Simulation summary

Experiment gives USAs (P4/nmm) an ordered moment of 1.24 μB (for U, 4 K, neutron powder diffraction). Calculations on USAs (P4/nmm, no. 129) with HSE06 hybrid DFT yield a largest local magnetic moment (spin contribution) of 2.297 μ_B. In the lab, MnKCl3 (orthorhombic, Pnma) shows an ordered moment of 3.78 μB (for Mn, 1.4 K). Calculations on MnKCl3 (P4/mbm, no. 127) with TPSS (remark: not the ground state) yield a largest local magnetic moment (spin contribution) of 4.524 μ_B. Calculations on VNbI6 (P-31m, no. 162) with TASK yield a largest local magnetic moment (spin contribution) of 2.669 μ_B. With HSE06 hybrid DFT, we obtain for BaSr2Fe2O6 (I4/mmm) (remark: not the ground state) a largest local magnetic moment (spin contribution) of 3.977 μ_B. With r2SCAN meta-GGA, we obtain for a (110) film of CrZn4 (about 13 Å thick ({210} on the underlying cubic axes), with Cd for the outermost Zn) (remark: doubtful: the result may have an error that comes from the set-up or the analysis) a largest local magnetic moment (spin contribution) of 3.705 μ_B. Calculations on Mn2FeAl (F-43m) with r²SCAN+rVV10 (remark: doubtful: a reported test of magnetic order or of stability may not show what is said of it) yield a largest local magnetic moment (spin contribution) of 3.491 μ_B. In the lab, CrLiGe2O6 (monoclinic pyroxene, low-temperature, P21/c) shows an ordered moment of 2.33 μB (powder, for Cr, neutron diffraction). Calculations on CrLiGe2O6 (C2/c, no. 15) with r²SCAN+rVV10 yield a largest local magnetic moment (spin contribution) of 2.510 μ_B. Calculations on VCsS2O8 (P-3, no. 147) with r²SCAN+D3(BJ) yield a largest local magnetic moment (spin contribution) of 1.673 μ_B. Calculations on a N_{O} center in Hg2OCl (P-1, no. 2) (1 in 8) with DFT (PBEsol) (remark: doubtful: this method may have relaxed the cell to another structure than the given one) yield a largest local magnetic moment (spin contribution) of 0.469 μ_B. Calculations on the (11-20) surface plane of rhombohedral MnCoLa2O6 (10.9 Å film) with r²SCAN+rVV10 yield a largest local magnetic moment (spin contribution) of 2.751 μ_B. With r2SCAN meta-GGA, we obtain for a Sr_{i}[0] center in Mo2CaSrO8 (I-4m2, no. 119) (36-atom cell) (remark: doubtful) a largest local magnetic moment (spin contribution) of 0.474 μ_B. With r2SCAN meta-GGA, we obtain for NiSc7Cl12 (R-3, no. 148) a largest local magnetic moment (spin contribution) of 0.536 μ_B. When Mn3N2 (I4/mmm) is measured, the ordered moment is 3.4 μB (for Mn, 11 K, neutron powder diffraction). Calculations on Mn3N2 (I4/mmm, no. 139) with HSE06 hybrid DFT yield a largest local magnetic moment (spin contribution) of 3.490 μ_B. Calculations on VTiO4 (I4_1md, no. 109) with HISS yield a largest local magnetic moment (spin contribution) of 0.844 μ_B. With TM, we obtain for the (100) surface plane of RuHfPb2O6 (I4/m, no. 87) (11.3 Å film) a largest local magnetic moment (spin contribution) of 1.325 μ_B. With r2SCAN meta-GGA, we obtain for CrBr2 (P42/mnm) a largest local magnetic moment (spin contribution) of 3.571 μ_B.